formula & space group & case & theory & result & experimental value \\
\hline
Ga1 P1 Se4 & P-42c & - & r²SCAN+rVV10 & lattice thermal conductivity along a at 300 K by the Boltzmann equation in r2SCAN 2.39 W/(m K); lattice thermal conductivity along b at 300 K by the Boltzmann equation in r2SCAN 2.39 W/(m K); lattice thermal conductivity along c at 300 K by the Boltzmann equation in r2SCAN 0.59 W/(m K); free path beyond which half of the heat is carried at 300 K by the Boltzmann equation in r2SCAN 9.6 nm; mean lattice thermal conductivity with one isotope of each element at 300 K by the Boltzmann equation in r2SCAN 1.86 W/(m K); share of the heat-carrying phonons' scattering that is by four-phonon collisions at 300 K by the Boltzmann equation in r2SCAN 14.0 % & - \\
Ca1 Pb1 Se3 Sn1 & P3m1 & - & r²SCAN+rVV10 & net moment 0.00 μB/atom & - \\
Ge1 N1 Na1(11-20) surface & R3m & - & r²SCAN+rVV10 & ionization energy 3.31 eV & - \\
Sr2CuNb5O10 & Pma2 & - & DFT (r2SCAN) & net moment 0.00 μB/atom & - \\
B2 Ca1 O6 Ti1 & R-3 & temperature: 300 & Boltzmann equation in r²SCAN & mean lattice thermal conductivity in r2SCAN at 300 K 8.9 W/(m K); lattice thermal conductivity in its worst direction at 300 K by the Boltzmann equation in r2SCAN 6.37 W/(m K); ratio of the best direction's lattice thermal conductivity to the worst's at 300 K by the Boltzmann equation in r2SCAN 1.60; mean width of the phonons, as a share of their frequency, at 300 K by the Boltzmann equation in r2SCAN 1.52 %; share of the lattice thermal conductivity that is tunnelling between modes at 300 K by the Boltzmann equation in r2SCAN 4.32 % & - \\
Ag2 As4 Hg1 Se12 Tl2 Zn3 & C2 & temperature: 300 & Boltzmann equation in the hybrid HSE06 & mean lattice thermal conductivity at 300 K by the Boltzmann equation in HSE06 0.25 W/(m K); lattice thermal conductivity in its worst direction at 300 K by the Boltzmann equation in HSE06 0.24 W/(m K); ratio of the best direction's lattice thermal conductivity to the worst's at 300 K by the Boltzmann equation in HSE06 1.06; mean width of the phonons, as a share of their frequency, at 300 K by the Boltzmann equation in HSE06 6.57 %; share of the lattice thermal conductivity that is tunnelling between modes at 300 K by the Boltzmann equation in HSE06 62.85 % & - \\
Al2Ti2SnSi2O13 & P312 & - & a fit to the RPA's screening (on r²SCAN's bands) & inverse range of the screening 1.40 Å⁻¹ & - \\
Ga1 Nb1 O4 & C2/m & - & DFT (r2SCAN) & volume 12.4 Å³/atom & Ga1 Nb1 O4 (C2): volume = 12.59 Å³/atom (diffraction) \\
alpha-PbO2-type GeO2 & - & - & DFT (PBEsol) & shear modulus 133 GPa; Young's modulus 337 GPa & GeO2 (amorphous): shear modulus = 18 GPa; GeO2 (amorphous, vitreous): Young's modulus = 45 GPa (77 K) \\
As1 Ga1 Se1 Si1 & P63mc & - & hybrid DFT (HSE06) & calculated least direct gap 2.12 eV; calculated band gap with spin-orbit coupling 1.36 eV & - \\
Ag2 Cu1 Zn3 & P4/mmm & - & r²SCAN, from the Fermi surface & mean plasma frequency 8.67 eV & - \\
BaMg2P2 & P-3m1 & - & hybrid DFT (HSE06) & volume 25.0 Å³/atom & - \\
Al5 Si1 Sr1 & P4/mmm & - & DFT (r2SCAN) & net moment 0.00 μB/atom & - \\
BaCo2(PO4)2 & R-3 & - & r²SCAN+U & volume 12.2 Å³/atom & volume = 12.15 Å³/atom (298 K, diffraction) \\
ordered Mg0.75Cd0.25Sb2 & C222 & temperature: 900, bands: hse06, carriers: electrons, doping: 19 & perturbation theory (r²SCAN) & electronic permittivity, as AMSET was given it 14.4 & - \\
B2 Li1 O6 Ta1 & R-3 & temperature: 300 & Boltzmann equation in PET-MAD, on a structure that the potential relaxed and DFT didn't & mean width of the phonons, as a share of their frequency, at 300 K by the Boltzmann equation in a learned potential 13.55 % & - \\